compound	space group	system	method	result	experiment
cubic FePbO3	No. 221	-	r²SCAN	density of states within about 0.2 eV of the Fermi level 0.184 states/eV per atom; spin polarisation near the Fermi level 12.50 %; largest spin moment on one atom 3.351 μB	FePbO3 (charge-ordered orthorhombic perovskite superstructure, Cmcm): ordered moment 3.8 μB (for Fe, 2 K, neutron powder diffraction)
orthorhombic Ta2O5	No. 65	(001) biaxial strain, ε = -1.5%	SCAN	hole mass (harmonic mean over directions) 2.181 m_e	-